1. Y2GaVO7 (Cm): PBEsol E_form -2.94 eV/atom
2. ordered AgBr0.75Cl0.25 (Pm-3m): PBE E_form -0.40 eV/atom
3. Ga4Al3Sb7 (R3m): PET-OMat-S (machine-learned potential) E_form -0.14 eV/atom
4. Y2Ru2GeSi (Pmn21): LDA (remark: doubtful: it includes the strain energy of another functional's geometry) E_form -0.79 eV/atom
5. Sb6C5O5 (Cm): PBEsol (remark: doubtful) E_form 0.19 eV/atom
6. CsCl-type HfRu: PBEsol E_form -0.76 eV/atom; vs experiment: formation enthalpy -183.6 kJ/mol (calorimetry)
7. MgCd2HgSe4 (Cm): PBE+D3(BJ) (remark: doubtful: it includes the strain energy of another functional's geometry) E_form -0.62 eV/atom
8. AgAlNCl (R3m): vdW-DF-cx E_form 0.03 eV/atom
9. LaAgO3 (R-3c), started as R3c: revPBE E_form -1.58 eV/atom
10. Sr2TiRuO6 (I4/m): LDA (remark: doubtful: it includes the strain energy of another functional's geometry) E_form -3.01 eV/atom
11. MgTiGeO5 (Amm2): PBEsol E_form -2.50 eV/atom
12. HfO2 (hafnia) (I4_1/amd): PBE (remark: doubtful: it includes the strain energy of another functional's geometry) E_form -3.24 eV/atom; vs experiment: HfO2 (phase not stated): formation enthalpy -1140 kJ/mol (298 K)
13. MgGeO2 (C2/m): rev-vdW-DF2 E_form -1.90 eV/atom
14. PbH2 (Pnma): PBEsol E_form 0.36 eV/atom
15. CrPdOSe (Pm): SCAN (remark: doubtful: it includes the strain energy of another functional's geometry) E_form -0.89 eV/atom
16. Na2PbGeS4 (C2/m): PBE E_form -0.58 eV/atom